orthorhombic ordered In0.25Al0.75As [Amm2, No. 38] was studied in GLLB-SC, where its computed band gap equals 2.1 eV. Within r2SCAN meta-GGA, tetragonal Ga2Zn5S8 [I-4m2, No. 119] is found to have a mean electron effective mass of 0.22 electron masses. monoclinic Zn2SnRb2Te4 [C2/m, No. 12] was studied in r2SCAN meta-GGA, where its lowest optical phonon at the zone centre (negative if imaginary) equals 41.15 cm⁻¹. wurtzite BeS was studied in PET-OMat-S (machine-learned potential), where its lowest optical phonon at the zone centre (negative if imaginary) equals 164.3 cm⁻¹, its mean lattice thermal conductivity at 300 K equals 121.1 W/(m K), its lattice thermal conductivity across the c axis at 300 K equals 123.7 W/(m K), its lattice thermal conductivity along the c axis at 300 K equals 116.0 W/(m K) and its mean lattice thermal conductivity at 300 K with a single isotope of each element equals 129.4 W/(m K). Within DFT (PBEsol), Y4AsBiSb2 [Cmmm] (-2.4% biaxial strain in the (001) plane) is found to have a lowest optical phonon at the zone centre (negative if imaginary) of 63.95 cm⁻¹. In the lab, GaN (P63mc) shows a thermal conductivity of 2 W/(cm K), or 200 W/(m K) (single crystal, 1e+18 carriers per cm³, in the basal plane, 298 K, n-type, laser flash). In the lab, unstrained GaN (P63mc) shows a thermal conductivity of 210 W/(m K) (300 K) and a thermal conductivity of 200 W/(m K) (along c). GaN (shear strain of +2.25% between the [11-20] and [1-100] directions) was studied in DFT (PBEsol), where its lowest optical phonon at the zone centre (negative if imaginary) equals 135.2 cm⁻¹, its mean lattice thermal conductivity at 300 K equals 216.3 W/(m K), its lattice thermal conductivity across the c axis at 300 K equals 220.0 W/(m K), its lattice thermal conductivity along the c axis at 300 K equals 208.9 W/(m K) and its mean lattice thermal conductivity at 300 K with a single isotope of each element equals 295.5 W/(m K). RbSrRhF6 [P312] was studied in HISS, where its elastic constant C33 equals 57.15 GPa, its elastic constant C44 equals 26.65 GPa, its Poisson's ratio (Hill average) equals 0.334, its longitudinal speed of sound in a polycrystal equals 4.374 km/s, its transverse speed of sound in a polycrystal equals 2.183 km/s and its elastic Debye temperature equals 282.2 K. Within vdW-DF3-opt1, Pd is found to have a density of states within about 0.2 eV of the Fermi level of 2.255 states/eV per atom and a mean Fermi velocity of 2.877 10⁵ m/s. cubic PdSb2 [Fm-3m, No. 225] was studied in SevenNet-l3i5 (machine-learned potential), where its lowest optical phonon at the zone centre (negative if imaginary) equals 27.74 cm⁻¹. Within BLYP+SOC, cubic CuIrHfSc [F-43m, No. 216] is found to have a density of states within about 0.2 eV of the Fermi level of 0.746 states/eV per atom and a mean Fermi velocity of 3.474 10⁵ m/s. Within PBEsol+D3, InAlN2 [P-4m2] (at 1.5 GPa) is found to have a volume of 13 Å³ per atom. orthorhombic Zn3CaSeTeS2 [Pmm2, No. 25] was studied in DFT (PBEsol) (remark: doubtful), where its mean electronic relative permittivity equals 6.408 and its long-wavelength refractive index (mean over directions) equals 2.531. hexagonal VWN2 [P-6, No. 174] was studied in r2SCAN meta-GGA, where its density of states within about 0.4 eV of the Fermi level equals 0.486 states/eV per atom. Co3Si [Pm-3m] was studied in r²SCAN+SOC, where its density of states within about 0.2 eV of the Fermi level equals 0.807 states/eV per atom, its largest spin moment on one atom equals 1.557 μB and its largest orbital moment on one atom, in size equals 0.054 μB. Within revTPSS, B2 TiRu [Pm-3m] is found to have a density of states within about 0.4 eV of the Fermi level of 0.277 states/eV per atom. As measured, KHS (R-3m) has a density of 1.69 g/cm³. Within r2SCAN meta-GGA, rhombohedral KHS [R3m, No. 160] is found to have a lattice constant a of 4.954 Å, a density of 1.728 g/cm³, a mean distance to the nearest neighbour of 1.856 Å and a mean distance from K to its 3 nearest neighbours of 2.878 Å. tetragonal FeCuSrB2 [I-4m2, No. 119] was studied in HISS (remark: doubtful), where its volume equals 15 Å³ per atom. Within PET-OMat-S (machine-learned potential), tetragonal ordered AlAs0.5Sb0.5 [P4/nmm, No. 129] is found to have a volume of 21 Å³ per atom. In experiments on unstrained PdMn (CuAuI type, P4/mmm), the ordered moment is 4.4 μB (for Mn, 298 K, neutron diffraction). B2 PdMn (-1% isotropic strain within the (110) plane) was studied in mBEEF (remark: not the ground state), where its density of states within about 0.2 eV of the Fermi level equals 0.507 states/eV per atom, its spin polarisation near the Fermi level equals -39.85 % and its largest spin moment on one atom equals 4.218 μB. Within DFT-LDA, rhombohedral MgSe [R3m, No. 160] is found to have a volume of 25 Å³ per atom. monoclinic AuRb3KICl2 [Pm, No. 6] was studied in HSE06 hybrid DFT, where its computed smallest direct gap equals 3.827 eV. trigonal NiRu2 [P-3m1, No. 164] (+0.8% isotropic strain within the (0001) plane) was studied in TM, where its volume equals 13 Å³ per atom. Within HSE06 hybrid DFT, rhombohedral PbAu5 [R32, No. 155] (remark: without LO-TO splitting) is found to have a highest zone-center phonon frequency of 121 cm⁻¹. rhombohedral SnCdPAs [R3m, No. 160] was studied in HSE06 hybrid DFT, where its lowest optical phonon at the zone centre (negative if imaginary) equals 49.84 cm⁻¹. InGa2Al2P5 [R3m] was studied in r2SCAN meta-GGA (remark: without LO-TO splitting), where its highest zone-center phonon frequency equals 460 cm⁻¹. Within rev-vdW-DF2, tetragonal Ir2MoTa [I-4m2, No. 119] is found to have a volume of 15 Å³ per atom. Within HSE06+D3(BJ), trigonal TiZrHfSe6 [P312, No. 149] is found to have a lowest optical phonon at the zone centre (negative if imaginary) of 63.14 cm⁻¹. Within rVV10, hexagonal Sn2AuIrMg4 [P-6m2, No. 187] is found to have a density of states within about 0.2 eV of the Fermi level of 0.311 states/eV per atom. Within DFT (PBEsol), Ba2SrAs2 [P-3m1] (-1.5% biaxial strain in the (0001) plane) is found to have an energy relative to the unstrained cell of 3.004 meV/atom and a mean in-plane stress, positive in tension of -0.882 GPa. cubic Zn2AuZr [F-43m, No. 216] was studied in vdW-DF3-opt1, where its density of states within about 0.2 eV of the Fermi level equals 0.360 states/eV per atom and its mean Fermi velocity equals 6.317 10⁵ m/s. Ti3PtN [Pm-3m] was studied in MACE-MPA-0 (machine-learned potential) (remark: without LO-TO splitting), where its highest zone-center phonon frequency equals 453 cm⁻¹. ZnInCd3 [Cm] was studied in HSE06 hybrid DFT, where its volume equals 24 Å³ per atom.